Simulation summary

Formula  Space group  System  Functional  Remark  Result  experiment
(010) monoclinic AlB2N3 surface  Cc  12.1 Å thick film  PBEsol  -  theoretical energy gap 2.46 eV  -
trigonal InGa2Sb3  P3m1  -  PBEsol  doubtful  C44 23.03 GPa; Poisson's ratio from the Hill-averaged bulk and shear moduli 0.293; calculated Vickers hardness (empirical relation) 3.473 GPa; longitudinal sound velocity vl (polycrystalline) 3.743 km s⁻¹; polycrystalline transverse sound velocity 2.025 km s⁻¹; θD from elastic constants 215.2 K  -
CdI2-type iron(II) bromide  P-3m1  isolated sheet, 1-layer-thick film  r²SCAN+rVV10  -  electronic density of states near the Fermi level (within about 0.2 eV) 0.812 states/eV per atom; DOS spin polarization near EF -100 %; highest spin moment of any atom 3.577 μB  -
L10 NiFe  -  -  r2SCAN  -  electronic density of states near the Fermi level (within about 0.4 eV) 0.556 states/eV per atom; DOS spin polarization near EF -55.11 %; highest spin moment of any atom 2.894 μB  Fe0.5Ni0.5 (alloy, Fm-3m): ordered moment = 2.54 μB (single crystal, for Fe, 300 K, disordered, neutron scattering)
(100) beta-AlGaO3 surface  -  5.2 Å thick film  revPBE  -  theoretical energy gap 2.28 eV  AlGaO3 (alloy, R-3c): band gap = 6.45 eV (film, XPS energy-loss onset)
(100) orthorhombic Ga2Al3Sb5 surface  Imm2  6.5 Å thick film  PBEsol  -  surface energy per unit area 0.64 J m-2  -
(11-20) rhombohedral MgSnAs2 surface  R3m  4.3 Å thick film  r2SCAN  -  ionization energy 5.64 eV  -
Mg2SnS4  Pnma  Au substituting for Mg (site 1 of 2), 1 in 8  PBE  -  cell parameter a 13.04 angstrom; lattice constant b 7.648 angstrom; lattice parameter c 6.304 angstrom; doped-site bond distance d_avg, averaged over the 6 nearest neighbours 2.704 angstrom; lattice volume change on a per-atom basis 0.771 %  -
orthorhombic Ti3VSi4  Pmmm  -  LDA  -  electronic density of states near the Fermi level (within about 0.4 eV) 0.656 states/eV per atom  -
(100) orthorhombic TiMoCu2 surface  Pmn21  8.8 Å thick film  PBE  -  ⟨dNN⟩ 2.506 angstrom; film thickness (nucleus to nucleus) 7.402 angstrom; minimum interatomic distance 2.423 angstrom  -
(11-20) rhombohedral GdAgS2 surface  R3m  8.8 Å thick film  PBE  -  ⟨dNN⟩ 2.516 angstrom; film thickness (nucleus to nucleus) 7.154 angstrom; minimum interatomic distance 2.424 angstrom  -
(11-20) trigonal Cu2InAlO4 surface  P-3m1  4.6 Å thick film  PBEsol  -  ionization energy 4.58 eV  -
(11-20) trigonal Ga3AlAs4 surface  P3m1  4.0 Å thick film  HSE06+D3(BJ)  -  E_vac − E_CBM 3.46 eV  -
tantalum (Ta)  -  thin (001)-oriented layer, with a thickness of about 13 Å  LDA (VWN)  -  electronic density of states near the Fermi level (within about 0.2 eV) 0.985 states/eV per atom  -
cubic Y4CaCdSe8  F-43m  -  r²SCAN+rVV10  doubtful: it includes the strain energy of another functional's geometry  ΔHf -1.97 eV per atom  -
(110) NaCl-type cesium iodide surface  -  16.7 Å thick film  PBE  -  ionization energy 5.12 eV  CsI (Pm-3m): ionisation energy = 6.4 eV (photoemission threshold)
rhombohedral InGaSeTe  R3m  iodine substitutional on tellurium, sublattice concentration 1/7  r²SCAN+D3(BJ)  -  cell parameter a 4.067 angstrom; lattice parameter c 25.31 angstrom; doped-site bond distance d_avg, averaged over the 3 nearest neighbours 2.836 angstrom; lattice volume change on a per-atom basis 0.857 %  -
monoclinic Hf3TiSe8  C2/m  -  PET-MAD-S 1.6+D3(BJ) (machine-learned potential)  -  ΔHf -1.48 eV per atom  -
Ta3CN2  Amm2  (010) surface, 4.6 Å film  PBEsol  -  workfunction 4.38 eV  -
chalcopyrite CdSnP2  I-42d  (110) surface, 6.3 Å film  optB88-vdW  -  ionization energy 5.34 eV  -
orthorhombic tin selenide  Pnma  isolated sheet, 1-layer-thick film  HSEsol  -  theoretical energy gap 1.35 eV  SnSe (alpha phase monolayer, staggered black-phosphorus type, Pnma): band gap = 2.12 eV (monolayer, film, 4.2 K, scanning tunneling spectroscopy)
(010) orthorhombic Nb6AsP5 surface  Imm2  10.1 Å thick film  PBEsol  -  workfunction 4.62 eV  -
triclinic HfZrCl8  P1  tellurium substitutional on chlorine (site 4 of 4), sublattice concentration 1/24  PBE+D3(BJ)  -  net spin magnetization integrated over the cell 1 μB; highest spin moment of any atom 0.438 μB  -
Cr2In  I4/mmm  (101) surface, 8.6 Å film  r²SCAN+rVV10  -  workfunction 3.75 eV  -
rhombohedral ZrTiN2  R-3m  tungsten substitutional on titanium, sublattice concentration 1/7  PBE  -  cell parameter a 3.139 angstrom; lattice parameter c 15.26 angstrom; doped-site bond distance d_avg, averaged over the 6 nearest neighbours 2.197 angstrom; lattice volume change on a per-atom basis 0.067 %  -
alpha-lithium gallate  -  fluorine substitutional on oxygen, sublattice concentration 1/14  r2SCAN  -  substitution energy 2.10 eV  -
monoclinic CdBrCl  Cm  -  PET-MAD-S 1.6+D3(BJ) (machine-learned potential)  -  volume 26.9 A^3/atom  -
tetragonal lanthanum copper oxysulfide (LaCuOS)  P4/nmm  -  PBEsol  -  cell parameter a 3.936 angstrom; lattice parameter c 8.381 angstrom  a = 3.996, c = 8.517 Å (powder, X-ray diffraction)
(110) B2 ZrRu surface  -  4.6 Å thick film  r2SCAN  -  workfunction 4.05 eV  -
fluorite-type AuIn2  -  -  PBE  -  volume 24.9 A^3/atom  volume = 22.91 Å³/atom (diffraction)
(001) monoclinic PdNi5Al6 surface  C2/m  12.3 Å thick film  BLYP  -  electronic density of states near the Fermi level (within about 0.2 eV) 0.454 states/eV per atom  -
(100) orthorhombic GeSnO4 surface  Cmmm  13.1 Å thick film  revTPSS  doubtful: it includes the strain energy of another functional's geometry  surface energy per unit area 1.13 J m-2  -